First-principles data

At the r2SCAN meta-GGA level, LiNbO3-type ZnGeO₃ in R3c shows a volume per atom of 9.5 Å³/atom.
According to r2SCAN meta-GGA, SrGa2S4 in Cccm has a volume per atom of 23.9 Å³/atom.
According to HSEsol, smirnite (Bi₂O₂(TeO₃)) has a volume per atom of 16.1 Å³/atom. Measurements on Bi2O2(TeO3) (Aem2) find a volume of 16.48 Å³/atom (diffraction).
At the HSE06 hybrid DFT level, AlVO₃ in R3̄ shows a volume per atom of 9.3 Å³/atom.
At the r2SCAN meta-GGA level, WBe12 in I4/mmm shows a volume per atom of 8.3 Å³/atom.
At the r2SCAN meta-GGA level, pyrochlore Y2Ge2O7 in Fd-3m shows a volume per atom of 11.1 Å³/atom. Measurements on Y2Ge2O7 (P41212) find a volume of 13.02 Å³/atom (diffraction).
At the r2SCAN meta-GGA level, α-KErW₂O₈ shows a volume per atom of 12.9 Å³/atom.
At the r2SCAN meta-GGA level, Nd₂Hg₇ in P3̄m1 shows a volume per atom of 24.5 Å³/atom.
According to r2SCAN meta-GGA, Ta₂MnFe₃ in P6₃/mmc has a volume per atom of 13.5 Å³/atom.
According to r2SCAN meta-GGA, beta-BaZn₂As₂ in I4/mmm has a volume per atom of 23.1 Å³/atom. When BaZn2As2 (Pnma) is measured, the volume is 23.19 Å³/atom (diffraction).
According to r2SCAN+rVV10, InBi in F4̄3m has a volume per atom of 37.8 Å³/atom. When InBi (P4/nmm) is measured, the volume is 29.88 Å³/atom (diffraction).
According to HSE06 hybrid DFT, Ba15PbZr4Ti12O48 in Cm (no spin) has a volume per atom of 13.3 Å³/atom.
According to r2SCAN meta-GGA, GdAuZn₂ in Cmcm has a volume per atom of 19.1 Å³/atom.
According to r2SCAN meta-GGA, AgIn₂SbTe₂ in I4̄m2 has a volume per atom of 34.5 Å³/atom.
At the r2SCAN meta-GGA level, YSb₃Te₆ in P2₁/m shows a volume per atom of 34.6 Å³/atom.
At the r2SCAN meta-GGA level, WNi in P2₁/m shows a volume per atom of 13.1 Å³/atom.
At the r2SCAN meta-GGA level, WAlSi in P3212 shows a volume per atom of 14.2 Å³/atom.
At the rev-vdW-DF2 level, Ne63F in Fm-3m shows a volume per atom of 21.9 Å³/atom.
According to r2SCAN meta-GGA, CaSc₄Au₅ in P4/mmm has a volume per atom of 20.1 Å³/atom.
According to r2SCAN meta-GGA, V₆₄Al₃₁C₃₂Sb in P6̄m2 has a volume per atom of 11.8 Å³/atom.
At the r2SCAN meta-GGA level, YHSe in P6̄m2 shows a volume per atom of 16.7 Å³/atom.
At the r2SCAN+rVV10 level, Cd4GeSe6 in Cc shows a volume per atom of 26.4 Å³/atom. As measured, it has a volume of 26.27 Å³/atom (293 K, diffraction).
At the r2SCAN meta-GGA level, La₃Pt₄Zn₄ in Immm shows a volume per atom of 20.4 Å³/atom.
According to r2SCAN+rVV10, B₆As in R3̄m has a volume per atom of 9.2 Å³/atom.
According to r2SCAN meta-GGA, Na5Ag3S4 in Pccm has a volume per atom of 22.4 Å³/atom.
According to r2SCAN meta-GGA, InTa₇O₁₉ in P6̄c2 has a volume per atom of 12.3 Å³/atom.
At the r2SCAN+rVV10 level, Mg₂CdZnS₄ in I4̄2m shows a volume per atom of 22.2 Å³/atom.
At the r2SCAN+rVV10 level, SnC6P2H18Cl4 in P21/c shows a volume per atom of 11.6 Å³/atom. Experiment gives SnC6P2H18Cl4 (P21/c) a volume of 11.98 Å³/atom (188 K, diffraction).
At the HSE06+D3 level, CsTbCdTe3 in Cmcm shows a volume per atom of 34.9 Å³/atom. Experiment gives CsTbCdTe3 (Cmcm) a volume of 37.03 Å³/atom (293 K, diffraction).
According to r2SCAN meta-GGA, Ta₃W₁₃ in Amm2 has a volume per atom of 16.2 Å³/atom.
At the B3LYP level, Cd₁₁Pd(CN₂)₁₂ in C2/m shows a volume per atom of 13.7 Å³/atom.
At the rev-vdW-DF2 level, (NSeS)(NS₂)₇(AsF₆)₈ in Cm shows a volume per atom of 16.0 Å³/atom.